tetragonal Ba₂CuAuO₄ [P4/mmm, no. 123], -3% (100) biaxial strain
functional: DFT (r2SCAN)
density of states within about 0.2 eV of the Fermi energy: 0.464 states/eV per atom
spin polarization near the Fermi level: -55.10 %
largest local magnetic moment (spin contribution): 0.157 Bohr magnetons
average in-plane stress (σxx + σyy)/2 (tensile > 0): -4.757 GPa

Ti3LiAl2 [Cmmm]
functional: HSE12s
density of states within about 0.2 eV of the Fermi energy: 0.671 states/eV per atom

rhombohedral Ga₄AlN₄As [R3m, no. 160]
functional: hybrid DFT (HSE06)
density of states within about 0.2 eV of the Fermi energy: 0.073 states/eV per atom

Mo, under uniaxial strain of -1% in the [110] direction
functional: DFT (r2SCAN)
density of states within about 0.2 eV of the Fermi energy: 0.566 states/eV per atom
avg. Fermi velocity vF: 8.418 10⁵ m/s
direction-averaged Drude plasma frequency: 8.734 eV
bulk resistivity × MFP, directional mean: 6.180 10⁻¹⁶ Ω m²
energy relative to the unstrained structure: 1.655 meV/atom
stress along the uniaxial loading direction (positive for tension): -3.338 GPa
experimental value: Mo (Im-3m): product of resistivity and mean free path = 6.2 10⁻¹⁶ Ω m² (film, 295 K, by Fuchs' model, Fuchs-Sondheimer fit of resistivity against thickness); unstrained Mo (Im-3m): plasma energy = 7.46 eV (Drude fit by eye to infrared optical constants)

tetragonal In₄NPAs₂ [P-42m, no. 111]
functional: HSE12s
density of states within about 0.2 eV of the Fermi energy: 0.033 states/eV per atom
polycrystalline shear modulus in the Voigt-Reuss-Hill approximation: 35.00 GPa
aggregate Young's modulus Y (VRH): 91.11 GPa
elastic modulus C11: 109.5 GPa
elastic modulus C12: 60.46 GPa
elastic modulus C13: 59.96 GPa

tetragonal Au₂CuSn [P4/mmm, no. 123]
functional: DFT (PBEsol)
density of states within about 0.2 eV of the Fermi energy: 0.314 states/eV per atom
avg. Fermi velocity vF: 10.12 10⁵ m/s
polycrystalline shear modulus in the Voigt-Reuss-Hill approximation: 18.34 GPa
aggregate Young's modulus Y (VRH): 52.55 GPa
elastic modulus C11: 160.0 GPa
elastic modulus C12: 110.5 GPa

tetragonal BaSnN [P4₂/mmc, no. 131]
functional: DFT (r2SCAN)
density of states within about 0.2 eV of the Fermi energy: 0.509 states/eV per atom

TiRu3C [Pm-3m]
functional: DFT (PBEsol)
density of states within about 0.2 eV of the Fermi energy: 0.269 states/eV per atom
polycrystalline shear modulus in the Voigt-Reuss-Hill approximation: 186.3 GPa
aggregate Young's modulus Y (VRH): 461.6 GPa
elastic modulus C11: 618.4 GPa
elastic modulus C12: 132.4 GPa
elastic modulus C44: 155.8 GPa

monoclinic HfTi₄Mn [C2/m, no. 12], -2.4% (001) biaxial strain
functional: DFT (LDA)
density of states within about 0.2 eV of the Fermi energy: 0.902 states/eV per atom

hexagonal Ti₄ZnInN₂ [P-6m2, no. 187], under uniaxial strain of -3% in the [1-100] direction
functional: DFT (r2SCAN)
density of states within about 0.2 eV of the Fermi energy: 0.458 states/eV per atom
energy relative to the unstrained structure: 10.22 meV/atom
stress along the uniaxial loading direction (positive for tension): -8.356 GPa

tetragonal ZrCrAu₈ [P4/m, no. 83], in the ZrTiAu₈ lattice
functional: DFT (LDA)
density of states within about 0.2 eV of the Fermi energy: 0.424 states/eV per atom
largest local magnetic moment (spin contribution): 3.376 Bohr magnetons

tetragonal RuPt [P4/mmm, no. 123]
functional: r2SCAN+rVV10
density of states within about 0.2 eV of the Fermi energy: 1.294 states/eV per atom
avg. Fermi velocity vF: 5.006 10⁵ m/s